{"formula": "Ca₅Bi₂Te₂S₆", "sg": "P3̄m1, no. 164", "xc": "r2SCAN+rVV10", "ρ [g/cc]": 4.55, "signed distance to the hull of all other phases (positive above) [meV per atom]": 22, "cohesive energy Ec [eV per atom]": 4.39}
{"formula": "beta-K2SO4-type potassium selenate", "case": "(111) slab", "xc": "r2SCAN meta-GGA", "surface energy per unit area [J/m^2]": 0.33}
{"formula": "ThCr2Si2-type SrCo₂Si₂", "xc": "r2SCAN meta-GGA", "formation energy per atom [eV per atom]": -0.46}
{"formula": "LaNiGa", "sg": "P2₁/c, no. 14", "xc": "r2SCAN meta-GGA", "net spin moment [Bohr magnetons per atom]": 0.00}
{"formula": "La2Os", "sg": "Pnma", "xc": "revTPSS", "bulk modulus B0 [GPa]": 64}
{"formula": "CrTi₂F₉", "sg": "C2, no. 5", "xc": "r2SCAN+U", "computed band gap [eV]": 1.44}
{"formula": "SrAgP", "sg": "P6₃/mmc, no. 194", "xc": "r2SCAN meta-GGA", "computed band gap [eV]": 0.59}
{"formula": "MnCo₂Ga₃", "sg": "P4/mmm, no. 123", "xc": "r2SCAN meta-GGA", "ρ [g/cc]": 8.51, "signed distance to the hull of all other phases (positive above) [meV per atom]": 54, "cohesive energy Ec [eV per atom]": 3.69, "N(EF) [per eV per atom]": 0.44}
{"formula": "Hf₅AgSn₃", "sg": "P6₃/mcm, no. 193", "xc": "r2SCAN meta-GGA", "net spin moment [Bohr magnetons per atom]": 0.00}
{"formula": "beta-gallium(III) selenide", "xc": "r2SCAN+rVV10", "shear modulus [GPa]": 25, "Young's modulus (Y) [GPa]": 61, "measured": "Ga2Se3 (F-43m): Young's modulus 60.5 GPa (Berkovich nanoindentation)"}
{"formula": "magnesium germanium arsenide", "sg": "I4̄2d, no. 122", "xc": "derived from G₀W₀@HSE06", "one-shot GW bandgap correction ΔEg on top of HSE06 [eV]": 0.34}
{"formula": "CaVO2", "sg": "R-3m", "xc": "r2SCAN+U+rVV10", "net spin moment [Bohr magnetons per atom]": 0.00}
{"formula": "Mn₃Al₄", "sg": "Immm, no. 71", "xc": "r2SCAN meta-GGA", "remark": "the magnetic order is undecided", "highest magnetic moment on any atom [μ_B]": 3.38, "magnetization [T]": 0.00, "Fermi-level spin polarization magnitude [%]": 0.00, "magnetic energy difference ΔE = E_other − EFM (lowest-energy other order) [meV per magnetic atom]": -95}
{"formula": "Mg₂RuO₄", "sg": "P4₁22, no. 91", "xc": "HSE06 hybrid DFT", "net spin moment [Bohr magnetons per atom]": 0.00}
{"formula": "MnSc₂O₄", "sg": "Fd3̄m, no. 227", "case": "(311) slab", "xc": "r2SCAN meta-GGA", "surface energy per unit area [J/m^2]": 1.50}
{"formula": "La2AgAuCd", "sg": "Cmmm", "case": "(131) surface", "xc": "r2SCAN meta-GGA", "surface energy per unit area [J/m^2]": 0.85}
{"formula": "RbBS₂", "sg": "R3̄c, no. 167", "xc": "r2SCAN+rVV10", "net spin moment [Bohr magnetons per atom]": 0.00}
{"formula": "Fe₇Co₂", "sg": "P3̄m1, no. 164", "xc": "r2SCAN+DMFT at 600 K with a fixed double counting", "magnetic-ion share of the DMFT DOS at the gap edge where that share is smaller (0 if gapless or if a wide band sets the gap) [%]": 0.00, "average long-lived magnetic moment of the Fe atoms from DMFT [μ_B]": 1.89}
{"formula": "Sr₂FeAlO₆", "sg": "Fm3̄m, no. 225", "xc": "r2SCAN+U", "resultant moment per magnetic site with spin orientations relaxed [μ_B]": 0.00}
{"formula": "BaIn₄Se₇", "sg": "Pmn2₁, no. 31", "xc": "G₀W₀@r2SCAN, before the exciton", "computed fundamental gap from G0W0 without electron–hole interaction [eV]": 2.60}
{"formula": "InAl₂N₃", "sg": "Cmc2₁, no. 36", "xc": "HSE06 hybrid DFT", "computed min. direct gap [eV]": 2.77, "ρ [g/cc]": 4.92, "signed distance to the hull of all other phases (positive above) [meV per atom]": 97}
{"formula": "CaSi₆N₈", "sg": "Imm2, no. 44", "xc": "r2SCAN meta-GGA", "mean atomic volume [Å^3/atom]": 11.7}
{"formula": "Y₂Co₂SiC", "sg": "Immm, no. 71", "xc": "r2SCAN meta-GGA", "ρ [g/cc]": 5.63, "signed distance to the hull of all other phases (positive above) [meV per atom]": 0, "cohesive energy Ec [eV per atom]": 5.54, "N(EF) [per eV per atom]": 0.18}
{"formula": "Fe₂CoAl₄", "sg": "I4/mmm, no. 139", "xc": "r2SCAN meta-GGA", "shear modulus [GPa]": 79, "Young's modulus (Y) [GPa]": 193}